Sc2InS [R3m], (11-20) surface, 7.0 Å film | vdW-DF3-opt2 | work function Φ 3.37 eV
YRuZn2 [I4/mmm], (100) surface, 4.0 Å film | r2SCAN meta-GGA | work function Φ 2.63 eV
(101) B1 Ba1 Rh1 surface [P4/nmm, no. 129], d_slab = 10.8 Å | DFT (PBEsol) | work function Φ 3.18 eV
(001) Ni1 Rh8 surface [I4/mmm, no. 139], d_slab = 5.6 Å | HISS | work function Φ 4.97 eV
(100) Al1 Sc2 Si2 surface [P4/mbm, no. 127], d_slab = 16.4 Å | DFT-LDA | work function Φ 3.74 eV
(10-10) Ir1 La1 surface [P6_3/mmc, no. 194], d_slab = 7.7 Å | DFT (PBEsol) | work function Φ 2.17 eV
(110) Hf2 Mo1 Pt1 Si2 surface [Pmn2_1, no. 31], d_slab = 9.7 Å | BEEF-vdW | work function Φ 4.40 eV
(110) orthorhombic IrSi surface, d_slab = 5.6 Å | DFT (PBEsol) | work function Φ 4.92 eV; vs measured: IrSi (Pnma): work function 5.08 eV (photoemission in UHV)
(010) ordered Zr0.5Ti0.5PtSi surface [Pmc2_1, no. 26], d_slab = 14.9 Å | DFT (PBEsol) | work function Φ 3.95 eV
(10-10) Pd1 Sc6 Si2 surface [P-62m, no. 189], d_slab = 12.6 Å | HSE06 hybrid DFT | work function Φ 2.75 eV
(101) Cu4 Ni1 surface [I4/mmm, no. 139], d_slab = 7.4 Å | r2SCAN+rVV10 | work function Φ 4.66 eV
(100) Ca1 Ni1 Rh1 Si2 surface [I-4m2, no. 119], d_slab = 7.9 Å | DFT-LDA | work function Φ 4.29 eV
(100) Cr2 O6 Re1 surface [P4_2/mnm, no. 136], d_slab = 9.0 Å | vdW-DF-C09 | work function Φ 5.32 eV
(001) ordered Ta0.6Nb0.4C surface [Immm, no. 71], d_slab = 15.7 Å | DFT (PBEsol) | work function Φ 4.21 eV
(10-10) V2 W1 surface [P6_3/mmc, no. 194], d_slab = 12.7 Å | DFT-LDA | work function Φ 4.68 eV
(010) Ir1 Te5 surface [C2/m, no. 12], d_slab = 10.2 Å | HSE06 hybrid DFT | work function Φ 4.90 eV
(10-10) Mg1 Rh2 surface [P6_3/mmc, no. 194], d_slab = 8.8 Å | rev-vdW-DF2 | work function Φ 4.43 eV
(100) In1 Ni8 surface [I4/mmm, no. 139], d_slab = 7.6 Å | DFT (PBEsol) | work function Φ 4.54 eV
(110) Te1 Ti2 surface [I4/mmm, no. 139], d_slab = 12.3 Å | DFT (PBEsol) | work function Φ 3.70 eV
(110) Fe4 Rh5 Zn1 surface [P4/mmm, no. 123], d_slab = 4.2 Å | r2SCAN meta-GGA | work function Φ 4.68 eV
Ca3Pd2Ga3Ge [P-62m], (10-10) surface, 12.6 Å film | DFT-LDA | work function Φ 2.56 eV
(10-11) Co5 Te6 surface [R-3, no. 148], d_slab = 5.4 Å | DFT-LDA | work function Φ 4.67 eV
(10-10) Cu2 Ga1 Ni3 surface [P-3m1, no. 164], d_slab = 10.3 Å | DFT (PBEsol) | work function Φ 4.81 eV
(001) Cu1 Te8 V4 surface [F-43m, no. 216], d_slab = 16.1 Å | r2SCAN meta-GGA | work function Φ 5.15 eV
BaPd2GaSb [P4/nmm], (100) surface, 9.3 Å film | DFT-LDA | work function Φ 3.47 eV
HfTi2N2 [Immm], (100) surface, 7.7 Å film | HSE06 hybrid DFT | work function Φ 3.24 eV
(110) Ag2 Cu3 Pt1 surface [Pmmm, no. 47], d_slab = 6.6 Å | DFT (PBEsol) | work function Φ 4.94 eV
AgCu3 [R-3m], (11-20) surface, 4.0 Å film | r2SCAN meta-GGA | work function Φ 4.29 eV
(010) Cu1 Rh3 Zn2 surface [Cmmm, no. 65], d_slab = 18.9 Å | r2SCAN meta-GGA | work function Φ 4.94 eV
C1 W2, film with its surfaces parallel to the (11-20) planes, film thickness ~10 Å | DFT (PBEsol) | work function Φ 3.91 eV
YbH2O2Cl [P21/m], (010) surface, 3.5 Å film | DFT (PBEsol) | work function Φ 6.41 eV
W2Cr [I4/mmm], (101) surface, 11.6 Å film | r2SCAN meta-GGA | work function Φ 3.78 eV